Computed values

| Compound | Space group | Case | measured | Theory | Remark | Result |
|---|---|---|---|---|---|---|
| cubic intermetallic ScPtPdIn | F-43m | -1.2% biaxial strain in the (111) plane | - | DFT (r2SCAN) | - | lattice constant a 6.506 Å; density 11.13 g/cm³; mean distance to the nearest neighbour 2.802 Å; shortest distance from Pd to its first shell of neighbours 2.800 Å; longest distance from Pd to its first shell of neighbours 2.867 Å; strain normal to the (111) plane 1.050 % |
| trigonal PdTeSe | P3m1 | - | - | DFT (r2SCAN) | - | lattice constant a 3.922 Å; lattice constant c 5.074 Å; density 7.689 g/cm³; mean distance to the nearest neighbour 2.618 Å; mean distance from Pd to its 6 nearest neighbours 2.630 Å |
| tetragonal tantalum ruthenium silicide TaRu<sub>5</sub>Si<sub>4</sub> | P4/mmm | - | - | DFT (r2SCAN) | - | lattice constant a 2.912 Å; lattice constant c 15.31 Å; density 10.21 g/cm³; mean distance to the nearest neighbour 2.515 Å |
| hexagonal CoGeN<sub>2</sub> | P6<sub>3</sub>/mmc | - | - | DFT (PBEsol) | - | lattice constant a 2.846 Å; lattice constant c 11.46 Å; density 6.595 g/cm³; mean distance to the nearest neighbour 1.903 Å |
| tetragonal intermetallic NiCuIn<sub>4</sub> | P4/mmm | at 6 GPa | - | DFT (r2SCAN) | - | lattice constant a 4.300 Å; lattice constant c 6.120 Å; density 8.532 g/cm³; mean distance to the nearest neighbour 2.626 Å; shortest distance from Cu to its first shell of neighbours 2.659 Å; longest distance from Cu to its first shell of neighbours 2.659 Å |
| tetragonal intermetallic Pd<sub>5</sub>Sn<sub>7</sub> | I4mm | - | - | DFT (r2SCAN) | - | lattice constant a 8.745 Å; lattice constant c 6.615 Å; density 8.948 g/cm³; mean distance to the nearest neighbour 2.693 Å; shortest distance from Pd to its first shell of neighbours 2.571 Å; longest distance from Pd to its first shell of neighbours 3.134 Å |
| RbAg2AuS2 | C2/m | +0.8% biaxial strain in the (010) plane | - | DFT (r2SCAN) | - | lattice constant a 10.46 Å; lattice constant b 5.759 Å; lattice constant c 5.724 Å; density 5.418 g/cm³; mean distance to the nearest neighbour 2.563 Å; shortest distance from Rb to its first shell of neighbours 3.569 Å |
| monoclinic aluminum niobate | - | +1% biaxial strain in the (001) plane | AlNbO4 (C2/m): a = 12.156, b = 3.735, c = 6.489 Å (X-ray powder diffraction, on the paper's own axes) | DFT (r2SCAN) | - | lattice constant a 12.26 Å; lattice constant b 3.804 Å; lattice constant c 6.449 Å; density 4.268 g/cm³; mean distance to the nearest neighbour 1.868 Å; shortest distance from O to its first shell of neighbours 1.793 Å |
| orthorhombic strontium hafnate | Cmcm | -1% biaxial strain in the (001) plane | unstrained SrHfO3 (perovskite): density = 7.74 g/cm³ (from unit-cell volume) | DFT (r2SCAN) | - | lattice constant a 8.049 Å; lattice constant b 8.144 Å; lattice constant c 8.247 Å; density 7.718 g/cm³; mean distance to the nearest neighbour 2.171 Å; shortest distance from Sr to its first shell of neighbours 2.497 Å |
| trigonal TaWSSe<sub>3</sub> | P3m1 | - | - | r2SCAN+D3(BJ) | - | lattice constant a 3.342 Å; lattice constant c 12.80 Å; density 8.502 g/cm³; mean distance to the nearest neighbour 2.517 Å |
| orthorhombic intermetallic WRuIr<sub>2</sub> | Cmcm | - | - | DFT (PBEsol) | - | lattice constant a 5.447 Å; lattice constant b 9.511 Å; lattice constant c 4.360 Å; density 19.68 g/cm³; mean distance to the nearest neighbour 2.684 Å |
| rhombohedral intermetallic CaPd<sub>2</sub>Sn | R-3m | - | - | DFT (r2SCAN) | - | lattice constant a 4.596 Å; lattice constant c 13.94 Å; density 7.258 g/cm³; mean distance to the nearest neighbour 2.758 Å |
| FrCuO2 | Cmcm | - | - | DFT (r2SCAN) | - | lattice constant a 5.562 Å; lattice constant b 12.18 Å; lattice constant c 5.422 Å; density 5.759 g/cm³; mean distance to the nearest neighbour 2.116 Å; mean distance from Cu to its 4 nearest neighbours 1.820 Å |
| tetragonal intermetallic Mo<sub>2</sub>Ag<sub>2</sub>Cu | I4mm | at 8 GPa | - | DFT (r2SCAN) | - | lattice constant a 2.638 Å; lattice constant c 21.02 Å; density 10.70 g/cm³; mean distance to the nearest neighbour 2.638 Å; shortest distance from Cu to its first shell of neighbours 2.638 Å; longest distance from Cu to its first shell of neighbours 2.685 Å |
| monoclinic gallium aluminum sulfide GaAlS<sub>3</sub> | Cc | +0.5% uniaxial strain along [001] | - | DFT (r2SCAN) | - | lattice constant a 11.29 Å; lattice constant b 6.466 Å; lattice constant c 7.074 Å; density 2.910 g/cm³; mean distance to the nearest neighbour 2.232 Å; shortest distance from S to its first shell of neighbours 2.185 Å |
| NbW | Cmmm | - | - | DFT (r2SCAN) | - | lattice constant a 3.217 Å; lattice constant b 4.558 Å; lattice constant c 4.569 Å; density 13.72 g/cm³; mean distance to the nearest neighbour 2.790 Å; shortest distance from Nb to its first shell of neighbours 2.790 Å |
| IrNi5 | Cmmm | -0.75% biaxial strain in the (010) plane | - | DFT (r2SCAN) | - | lattice constant a 3.548 Å; lattice constant b 10.75 Å; lattice constant c 3.527 Å; density 11.99 g/cm³; mean distance to the nearest neighbour 2.479 Å; shortest distance from Ni to its first shell of neighbours 2.462 Å |
| orthorhombic copper tin telluride Cu<sub>2</sub>SnTe<sub>3</sub> | Imm2 | +0.8% biaxial strain in the (001) plane | Cu2SnTe3 (Imm2): a = 4.274, b = 12.833 Å (powder XRD, on the paper's own axes); unstrained Cu2SnTe3 (phase not stated): density = 6.23 g/cm³ (directly measured, not X-ray) | DFT (r2SCAN) | - | lattice constant a 4.397 Å; lattice constant b 13.09 Å; lattice constant c 6.024 Å; density 6.022 g/cm³; mean distance to the nearest neighbour 2.616 Å; shortest distance from Te to its first shell of neighbours 2.578 Å |
| rhombohedral boron subphosphide | R-3m | at 10 GPa | B6P (R-3m) at ambient pressure: density = 2.6 g/cm³ (crystal or theoretical maximum density); B6P (rhombohedral, R-3m) at ambient pressure: a = 5.984, c = 11.85 Å (hexagonal axes) | DFT (PBEsol) | - | lattice constant a 5.889 Å; lattice constant c 11.57 Å; density 2.746 g/cm³; mean distance to the nearest neighbour 1.733 Å; shortest distance from P to its first shell of neighbours 1.879 Å; longest distance from P to its first shell of neighbours 1.879 Å |
| orthorhombic yttrium palladium arsenide YPdAs | Pnma | - | - | DFT (r2SCAN) | - | lattice constant a 7.068 Å; lattice constant b 4.123 Å; lattice constant c 7.920 Å; density 7.777 g/cm³; mean distance to the nearest neighbour 2.717 Å |
| trigonal Ga<sub>3</sub>Al<sub>2</sub>BAs<sub>6</sub> | P3m1 | - | - | hybrid DFT (HSE06) | - | lattice constant a 3.921 Å; lattice constant c 19.29 Å; density 4.679 g/cm³; mean distance to the nearest neighbour 2.357 Å; shortest distance from As to its first shell of neighbours 2.062 Å; longest distance from As to its first shell of neighbours 2.467 Å |
| tetragonal calcium nickel copper silicide CaNiCuSi<sub>2</sub> | I-4m2 | - | - | DFT (r2SCAN) | - | lattice constant a 4.014 Å; lattice constant c 9.661 Å; density 4.660 g/cm³; mean distance to the nearest neighbour 2.486 Å |
| monoclinic lanthanum gold sulfide LaAuS<sub>2</sub> | C2/m | - | - | DFT (r2SCAN) | - | lattice constant a 7.546 Å; lattice constant b 4.602 Å; lattice constant c 7.145 Å; density 5.821 g/cm³; mean distance to the nearest neighbour 2.444 Å; β of the conventional cell 113.1 ° |
| trigonal ordered Hf<sub>0.5</sub>Zr<sub>0.5</sub>S<sub>0.75</sub>Se<sub>1.25</sub> | P3m1 | -1.5% biaxial strain in the (0001) plane | - | r2SCAN+D3(BJ) | - | lattice constant a 3.668 Å; lattice constant c 24.44 Å; density 6.010 g/cm³; mean distance to the nearest neighbour 2.603 Å; shortest distance from Hf to its first shell of neighbours 2.536 Å; longest distance from Hf to its first shell of neighbours 2.662 Å |
| tetragonal intermetallic Mg<sub>3</sub>Ir<sub>2</sub>Ag | P4/mmm | - | - | DFT (r2SCAN) | - | lattice constant a 3.180 Å; lattice constant c 9.307 Å; density 9.970 g/cm³; mean distance to the nearest neighbour 2.690 Å; mean distance from Mg to its 14 nearest neighbours 2.914 Å |
| VPd3 | Pm-3m | +0.75% uniaxial strain along [111] | - | DFT (r2SCAN) | not the ground state | lattice constant a 3.882 Å; density 10.51 g/cm³; mean distance to the nearest neighbour 2.737 Å; shortest distance from Pd to its first shell of neighbours 2.737 Å; longest distance from Pd to its first shell of neighbours 2.754 Å; mean transverse strain -0.167 % |
| rhombohedral tungsten diboride | R-3m | - | WB2 (hexagonal): density = 12.75 g/cm³ | DFT (r2SCAN) | - | lattice constant a 3.008 Å; lattice constant c 20.96 Å; density 12.46 g/cm³; mean distance to the nearest neighbour 1.934 Å |
| BaLuO6Br | P312 | at 9 GPa | - | DFT (r2SCAN) | - | lattice constant a 5.347 Å; lattice constant c 5.176 Å; density 6.325 g/cm³; mean distance to the nearest neighbour 1.906 Å; shortest distance from O to its first shell of neighbours 1.774 Å; longest distance from O to its first shell of neighbours 1.774 Å |
| rhombohedral ordered Cd<sub>0.2</sub>Zn<sub>0.8</sub>Se<sub>0.8</sub>Te<sub>0.2</sub> | R3m | at 0.5 GPa | - | DFT (r2SCAN) | - | lattice constant a 4.101 Å; lattice constant c 50.99 Å; density 5.482 g/cm³; mean distance to the nearest neighbour 2.490 Å; shortest distance from Te to its first shell of neighbours 2.620 Å; longest distance from Te to its first shell of neighbours 2.732 Å |
| tetragonal ordered In<sub>0.25</sub>Ga<sub>0.5</sub>Al<sub>0.25</sub>Sb | P-42m | - | - | hybrid DFT (HSE06) | - | lattice constant a 6.244 Å; lattice constant c 6.257 Å; density 5.229 g/cm³; mean distance to the nearest neighbour 2.691 Å; shortest distance from Ga to its first shell of neighbours 2.676 Å; longest distance from Ga to its first shell of neighbours 2.676 Å |
| NbO | Pm-3m | - | a = 4.21 Å (NbO type, 300 K), density = 7.3 g/cm³ (X-ray) | DFT (r2SCAN) | - | lattice constant a 4.218 Å; density 7.229 g/cm³; mean distance to the nearest neighbour 2.109 Å; shortest distance from Nb to its first shell of neighbours 2.109 Å; longest distance from Nb to its first shell of neighbours 2.109 Å |
| tetragonal yttrium scandium indium nitride YSc<sub>2</sub>InN<sub>4</sub> | P4mm | +0.75% biaxial strain in the (001) plane | - | DFT (r2SCAN) | - | lattice constant a 3.319 Å; lattice constant c 9.277 Å; density 5.682 g/cm³; mean distance to the nearest neighbour 2.239 Å; shortest distance from In to its first shell of neighbours 2.288 Å; longest distance from In to its first shell of neighbours 2.530 Å |